Computed values

At the r2SCAN level, BaSF (space group Cmce) shows a total magnetic moment per atom of 0.00 μ_B/atom.

According to r2SCAN, ScIn<sub>2</sub>GaN<sub>4</sub> (space group Pmn2<sub>1</sub>, No. 31) has an average volume per atom of 14.1 Å³ per atom.

According to r²SCAN+rVV10, Ba<sub>32</sub>Ga<sub>12</sub>O (space group P1, No. 1) has a total magnetic moment per atom of 0.05 μ_B/atom.

According to r2SCAN, RhPb<sub>2</sub> (space group I4/mcm, No. 140) has a G of 34 GPa and an E of 90 GPa.

According to r²SCAN+rVV10, a (100) slab of TlPaO<sub>3</sub> (space group Pm-3m, No. 221) has a surface energy γ of 0.99 J m-2.

According to r²SCAN+rVV10, Th<sub>2</sub>HgTe (space group Fm-3m, No. 225) has a theoretical density of 11.68 g/cm3, an E<sub>hull</sub> (compound itself excluded from the hull) of 179 meV atom⁻¹, an E<sub>coh</sub> of 4.55 eV/atom and a DOS at E<sub>F</sub> of 1.06 per eV per atom.

According to r²SCAN+rVV10, HfGeTe (space group P4/nmm, No. 129) has a theoretical density of 9.91 g/cm3, an E<sub>hull</sub> (compound itself excluded from the hull) of 16 meV atom⁻¹, an E<sub>coh</sub> of 5.19 eV/atom and a DOS at E<sub>F</sub> of 0.12 per eV per atom. Measurements on it find a density of 9.88 g/cm³ (tetragonal, X-ray density).

According to r2SCAN, MgCoIr (space group Cmcm) has a largest local moment of 1.82 μB, a μ_0M_s of 0.00 T, an absolute DOS spin polarization at E<sub>F</sub> of 0.00 % and an energy of the lowest non-ferromagnetic order relative to the ferromagnetic state of -20.5 meV per magnetic atom.

According to r²SCAN+rVV10, Hg<sub>10</sub>TiGe<sub>4</sub>Te<sub>20</sub> (space group I-4, No. 82) has a theoretical density of 7.10 g/cm3, an E<sub>hull</sub> (compound itself excluded from the hull) of 28 meV atom⁻¹ and an E<sub>coh</sub> of 2.41 eV/atom.

At the r2SCAN level, Li2C2 (space group Immm) shows a heat of formation of -0.08 eV/atom. Measurements on it find a formation enthalpy of -13.9 kcal/mol.

According to HSE06, as a correction to r²SCAN+rVV10, a (001) slab of WBS<sub>4</sub> (space group P1, No. 1) has a HSE06 ionisation potential (IP) of 5.92 eV and a depth of the HSE06 conduction band minimum below the vacuum level of 3.43 eV.

According to r²SCAN+rVV10, Hf2ZrGe3Sb2Te (space group Pnma) has a bulk modulus K of 104 GPa.

At the HSE06 level, Sr<sub>8</sub>Zn<sub>15</sub>PdO<sub>24</sub> (space group Pm, No. 6) shows an average volume per atom of 12.4 Å³ per atom.

At the r2SCAN level, Sc8Hf6N9 (space group R-3m) shows a theoretical density of 8.08 g/cm3, an E<sub>hull</sub> (compound itself excluded from the hull) of 35 meV atom⁻¹, an E<sub>coh</sub> of 6.62 eV/atom and a DOS at E<sub>F</sub> of 0.28 per eV per atom.

At the r²SCAN+U level, Cu<sub>2</sub>Mn<sub>2</sub>Mo<sub>3</sub>O<sub>12</sub> (space group P2<sub>1</sub>2<sub>1</sub>2<sub>1</sub>, No. 19) shows a total magnetic moment per atom of 0.00 μ_B/atom.

According to HSE06, Cr<sub>3</sub>Nb<sub>9</sub>S<sub>16</sub> (space group C2/m, No. 12) has a calculated band gap of 0.27 eV.

At the r2SCAN level, MgZnO<sub>2</sub> (space group P4/mmm, No. 123) (remark: or more) shows a closest approach in energy of the next band to the lowest conduction band in the vicinity of the CBM of 5.00 eV and an energy separation to the next conduction band at the CBM of 5.00 eV.

At the HSE06 level, Zn<sub>3</sub>Al<sub>6</sub>SiP<sub>4</sub>Se<sub>8</sub> (space group P2, No. 3) shows a calculated direct band gap of 2.76 eV and a calculated band gap including spin-orbit coupling of 2.68 eV.

According to r²SCAN+rVV10, KAc<sub>3</sub>Te<sub>4</sub> (space group P6<sub>3</sub>/mmc, No. 194) has a G of 16 GPa and an E of 42 GPa.

According to r2SCAN, the (102) surface of Hf2GeSi3 (space group Amm2) has a surface energy γ of 1.33 J m-2.

According to r²SCAN+rVV10, CaPb<sub>2</sub>O<sub>3</sub> (space group Pnma, No. 62) has a G of 19 GPa and an E of 48 GPa.

According to r2SCAN, Be<sub>4</sub>Al<sub>2</sub>O<sub>7</sub> (space group C222<sub>1</sub>, No. 20) has an average volume per atom of 7.9 Å³ per atom.

According to r²SCAN+rVV10, Li<sub>2</sub>CdCl<sub>4</sub> (space group Fd-3m, No. 227) has a heat of formation of -1.79 eV/atom.

At the r2SCAN level, a (01-18) slab of Ta<sub>9</sub>Au<sub>2</sub> (space group R-3m, No. 166) shows a surface energy γ of 2.39 J m-2.

At the r2SCAN level, HfBe<sub>2</sub> (space group P6<sub>3</sub>/mmc, No. 194) shows an average volume per atom of 13.1 Å³ per atom.

At the HSE06 level, BiHf<sub>8</sub>Zr<sub>7</sub>O<sub>32</sub> (space group P1, No. 1) shows a calculated band gap of 1.50 eV.

At the r2SCAN level, U<sub>3</sub>Cu<sub>3</sub>Sn<sub>4</sub> (space group I-43d, No. 220) shows a theoretical density of 10.31 g/cm3, an E<sub>hull</sub> (compound itself excluded from the hull) of -17 meV atom⁻¹, an E<sub>coh</sub> of 4.36 eV/atom and a DOS at E<sub>F</sub> of 0.67 per eV per atom.

At the HSE06 level, Sr3La(CN2)2F5 (space group Cm) shows a heat of formation of -2.44 eV/atom.

According to r2SCAN, Mn2HfO6 (space group P-31m) has a calculated band gap of 2.38 eV.

At the r2SCAN level, vanadium dioxide (space group P4<sub>2</sub>nm, No. 102) shows an average volume per atom of 9.8 Å³ per atom. In the lab, VO2 (P21/c) shows a volume of 9.79 Å³/atom (diffraction).

According to r2SCAN, HfTaSi<sub>2</sub> (space group P2<sub>1</sub>/m, No. 11) has a theoretical density of 10.81 g/cm3, an E<sub>hull</sub> (compound itself excluded from the hull) of 117 meV atom⁻¹, an E<sub>coh</sub> of 6.55 eV/atom and a DOS at E<sub>F</sub> of 0.38 per eV per atom.

At the r2SCAN level, manganese disilicide (space group Cmce, No. 64) shows a heat of formation of -0.21 eV/atom.